DFT results

Within HSE06 hybrid DFT, B5N4P in I-4m2 is found to have a volume per atom of 6.8 Å3/atom. Within DFT (PBEsol), Sc2Ta5VRu8 in I4/mmm is found to have a volume per atom of 15.2 Å3/atom. W2S3Te in C2/m was studied in DFT-LDA, where its volume per atom equals 18.8 Å3/atom. Within r²SCAN+D3(BJ), Ag2BrCl3 in Pm is found to have a volume per atom of 24.6 Å3/atom. In2Sc6N in Fm-3m was studied in DFT (PBEsol), where its volume per atom equals 19.6 Å3/atom. Within r²SCAN-L, BeMgSi2As4 in I-4 is found to have a volume per atom of 21.2 Å3/atom. Within HSE06 hybrid DFT, ZnTa2O6 in Imm2 is found to have a volume per atom of 12.1 Å3/atom. Experimentally, ZnTa2O6 (Pbcn) has a volume of 11.32 Å³/atom (diffraction). Ir2VTiSc in I-4m2 was studied in DFT (PBEsol) (remark: doubtful: it relaxed to a cell whose proportions differ from the given one's by over 8%), where its volume per atom equals 17.4 Å3/atom. Within r2SCAN meta-GGA, GaCuDy2 in P4/mmm (remark: not the ground state) is found to have a volume per atom of 21.8 Å3/atom. Cd5S2Se3 in I-4m2 was studied in Stillinger-Weber (force field), where its volume per atom equals 26.5 Å3/atom. Within r2SCAN meta-GGA, TiMoSi in Pnma is found to have a volume per atom of 15.1 Å3/atom. Within SevenNet-l3i5 (machine-learned potential), TiIrSi in Pnma is found to have a volume per atom of 14.7 Å3/atom. Within r2SCAN meta-GGA, Bi2Au3Mg8 in Cmmm is found to have a volume per atom of 23.0 Å3/atom. KTl in P63/mmc was studied in DFT (PBEsol), where its volume per atom equals 38.2 Å3/atom. Within DFT (PBEsol), Ru4Zr3Sc in R-3m is found to have a volume per atom of 16.6 Å3/atom. CaSe in P63/mmc was studied in DFT (PBEsol), where its volume per atom equals 31.1 Å3/atom. Y5LaPSb5 in Cm was studied in r2SCAN meta-GGA, where its volume per atom equals 29.6 Å3/atom. Within DFT (PBEsol), PtNi3Co8W4 in I4/mmm is found to have a volume per atom of 11.6 Å3/atom. Within EAM (force field), Co7Ti2 in Fmmm is found to have a volume per atom of 12.6 Å3/atom. PtNbGe in Pnma was studied in PET-OMat-S (machine-learned potential), where its volume per atom equals 16.3 Å3/atom. GaAlPtSrSi in C2 was studied in DFT (PBEsol), where its volume per atom equals 19.5 Å3/atom. Within DFT (PBEsol), Au2NiMg3 in P4/mmm is found to have a volume per atom of 16.1 Å3/atom. AuRbK3Br2Cl in Pm was studied in PET-OMAD-S (machine-learned potential), where its volume per atom equals 35.5 Å3/atom. Mn7As4 in P-6m2 was studied in DFT (PBEsol), where its volume per atom equals 13.2 Å3/atom.